We ran r2SCAN+D3(BJ) on a (100) slab of Sr₂TiO₃F₂ (P4/nmm) (3.8 Å film) and found that its calculated Eg^dir is 4.425 eV.
When the (11-20) surface of Mg2SeTe (P3m1) (6.6 Å film) is calculated with r2SCAN meta-GGA, the calculated Eg^dir is 3.204 eV.
When In₃GaAlSb₅ (Imm2) is calculated with HSE06 hybrid DFT, the calculated Eg^dir is 0.613 eV.
We ran HSE12s on a (0001)-oriented film of Mg₃Bi₂ (about 14 Å thick, with As for the outermost Bi) and found that its calculated Eg^dir is 0.678 eV.
When a (100) slab of Mg₂Cd₃S₅ (I4̄m2) (8.2 Å film) is calculated with HSE12s, the calculated Eg^dir is 3.221 eV.
When a (112̄0) slab of KScO₂ (P6₃/mmc) (6.4 Å film) is calculated with HSE12, the calculated Eg^dir is 4.055 eV.
When a (112̄0) slab of InGa₄P₅ (R3m) (5.9 Å film) is calculated with GGA-PBEsol, the calculated Eg^dir is 0.592 eV.
We ran r2SCAN meta-GGA on a (112̄0) slab of LiTaO₂ (P6₃/mmc) (4.3 Å film) (remark: doubtful: the gap is so narrow that the bands may be crossed or inverted) and found that its calculated Eg^dir is 0.116 eV.
When a (010) slab of HfSiC₂ (Pmc2₁) (6.2 Å film) is calculated with DFT-LDA, the calculated Eg^dir is 0.576 eV.
When a (112̄0) slab of InGaZnO₄ (R3m) (5.0 Å film) is calculated with HSE06+D3(BJ) (remark: doubtful: the cells may differ in a second way, such as a distortion that only some of them made, so their differences needn't come from the stated change), the calculated Eg^dir is 2.630 eV. Experimentally, bulk InGaZnO4 (R-3m) has a band gap of 3.27 eV (powder, optical gap).
We ran r2SCAN meta-GGA on a (100) slab of stannite Cu₂CdGeSe₄ (I4̄2m) (11.5 Å film) and found that its calculated Eg^dir is 0.941 eV. In the lab, bulk Cu2CdGeSe4 (I-42m) shows a band gap of 1.29 eV (300 K).
We ran HSE06 hybrid DFT on the (10-11) surface of A-type Y2O3 (P-3m1) (11.1 Å film) and found that its calculated Eg^dir is 1.246 eV. As measured, bulk Y2O3 (Ia-3) has a band gap of 5.6 eV (approximate value).
We ran HSE06@PBE on a sheet of 4H-PbI2 (P63mc) (4 layers) and found that its calculated Eg^dir is 2.949 eV. When PbI2 (P63mc) is measured, the optical gap is 2.58 eV (nanostructure, 3 layers, 3 nm, 4 K, exciton photoluminescence peak wavelength).
We ran HISS+SOC on Sr₃NBi (P6₃/mmc) and found that its calculated Eg^dir is 0.814 eV. Measurements on Sr3NBi (Pm-3m) find a band gap of 0.89 eV (powder, diffuse reflectance).
We ran HISS+SOC on the (110) surface of SbPS4 (C2221) (5.4 Å film) and found that its calculated Eg^dir is 3.640 eV.
We ran HISS on a freestanding sheet of ZrSn₂S₄Se₂ (C2/m) (2 layers) and found that its calculated Eg^dir is 2.188 eV and its mh* (harmonic average over directions) is 0.497 m₀.